| Compound | Symmetry | System | Method | Remark | Result | expt. |
|---|---|---|---|---|---|---|
| monoclinic Sr2IrCd | Cm | +2.25% biaxial strain in the (001) plane | optB88-vdW | - | density of states within about 0.2 eV of the Fermi energy 0.702 states/eV per atom; mean Fermi velocity ⟨vF⟩ 3.690 10⁵ m/s; E_strain 9.583 meV atom⁻¹; half-trace of the in-plane stress tensor (compression negative) 1.821 GPa | - |
| orthorhombic SrCaZnBi2 | Cmc21 | - | GGA-PBEsol | - | Debye temperature (elastic) 192.6 K | - |
| tetragonal TaPd2Ni | P4/mmm | - | GGA-PBEsol | without LO-TO splitting | highest optical phonon frequency at Γ 225 cm^-1 | - |
| monoclinic Rh2Co3Ni | C2/m | - | HSE | - | softest optical mode frequency at q = 0 (negative if unstable) 92.79 cm^-1 | - |
| hexagonal Ti2AgPdGa2 | P-6m2 | - | HSE | doubtful: it includes the strain energy of another functional's geometry | ΔHf -0.44 eV atom⁻¹ | - |
| rhombohedral MgCN2 | R-3m | +2.25% biaxial strain in the (0001) plane | HSE06+BSE | - | EB of the lowest-lying direct exciton 1.191 eV; refractive index at 589 nm including excitonic effects 1.923 | - |
| tetragonal TiCuAl4 | P4/mmm | - | MGGAC | - | density of states within about 0.2 eV of the Fermi energy 0.538 states/eV per atom | - |
| SnHfO3 | R3m | started as R3c | RPA@r2SCAN | - | energy per atom referenced to the R3m structure -0.03 meV atom⁻¹ | - |
| trigonal Ca3SSe2 | P-3m1 | at 1 GPa | HSE | - | theoretical minimum direct energy gap 3.976 eV | - |
| Ta2W4Mo | R-3m | -0.8% uniaxial strain along [0001] | r²SCAN | - | ⟨ε⊥⟩ 0.268 % | - |
| KZnP | P63/mmc | - | PET-OMat-S (machine-learned potential) | - | volume 25.0 A^3/atom | volume 24.48 Å³/atom (diffraction) |
| KHI2 | I4/mcm | -1.5% biaxial strain in the (001) plane | vdW-DF3-opt1 | - | volume 31.8 A^3/atom | - |
| tetragonal Pd4PtAg4 | I4/mmm | - | TM | - | volume 15.6 A^3/atom | - |
| orthorhombic Ag2SiS2Te | Imm2 | - | r²SCAN | - | ΔHf -0.34 eV atom⁻¹ | - |
| orthorhombic Ta3Co5 | Cmmm | - | HSE | - | ΔHf 0.22 eV atom⁻¹ | - |
| orthorhombic MoRh2 | Cmcm | - | GGA-PBEsol | without LO-TO splitting | highest optical phonon frequency at Γ 248 cm^-1 | - |
| orthorhombic La2PtSi3 | Imm2 | - | DFT-LDA | doubtful: it includes the strain energy of another functional's geometry | ΔHf -0.98 eV atom⁻¹ | - |
| IrIn6 | P4/mmm | - | DFT-LDA | doubtful | density of states within about 0.2 eV of the Fermi energy 0.495 states/eV per atom | - |
| Ba2PbF6 | Immm | - | GGA-PBEsol | - | incompressibility 66 GPa | - |
| monoclinic Cu2CdSnSSe3 | Cm | - | HSE | - | volume 24.0 A^3/atom | - |
| trigonal PdCuSb2 | P-3m1 | on the lattice of PdAuSb2 | vdW-DF2 | - | density of states within about 0.2 eV of the Fermi energy 0.443 states/eV per atom; mean Fermi velocity ⟨vF⟩ 6.668 10⁵ m/s | - |
| monoclinic Ag2HgSiSTe3 | Cm | - | r²SCAN | - | softest optical mode frequency at q = 0 (negative if unstable) 22.78 cm^-1 | - |
| tetragonal NiGaGe | P4/nmm | - | DFT-LDA | doubtful: it includes the strain energy of another functional's geometry | ΔHf -0.28 eV atom⁻¹ | - |
| Sr2Hf2ZrO8 | C2/m | - | HSE06+BSE | - | EB of the lowest-lying direct exciton 0.979 eV; energy of the lowest optically active exciton 4.994 eV; refractive index at 589 nm including excitonic effects 2.006 | - |
| GaAl2N3 | I-4m2 | -3% biaxial strain in the (001) plane, other dimensions held | HSE06@PBE | - | theoretical Eg 4.46 eV | GaAl2N3 (alloy, P63mc): band gap 4.87 eV (film, optical transmittance and reflectance) |
| rhombohedral NaBiSTe | R3m | - | GGA-PBEsol | doubtful | hole eff. mass (directional harmonic avg.) 0.626 m0 | - |
| orthorhombic CoIrGe2 | Pmc21 | - | r2SCAN+rVV10 | - | theoretical Eg 0.00 eV | - |
| 3C-SiC | F-43m | +0.75% shear strain between [110] and [001] | DFT-LDA | - | theoretical minimum direct energy gap 4.503 eV | unstrained SiC (cubic, F-43m): smallest direct gap 6.0 eV (300 K) |
| orthorhombic MgCu2SiS2Se2 | Fmm2 | - | GGA-PBEsol | - | volume 19.8 A^3/atom | - |
| trigonal ordered In0.5Al2.5N2P | P3m1 | - | PET-MAD-S 1.6 (machine-learned potential) | - | volume 13.9 A^3/atom | - |
| monoclinic KSnClI2 | P21/m | - | rVV10 | - | softest optical mode frequency at q = 0 (negative if unstable) 28.29 cm^-1 | - |
| hexagonal AlYZn4 | P6/mmm | - | HISS | - | theoretical Eg 0.00 eV | - |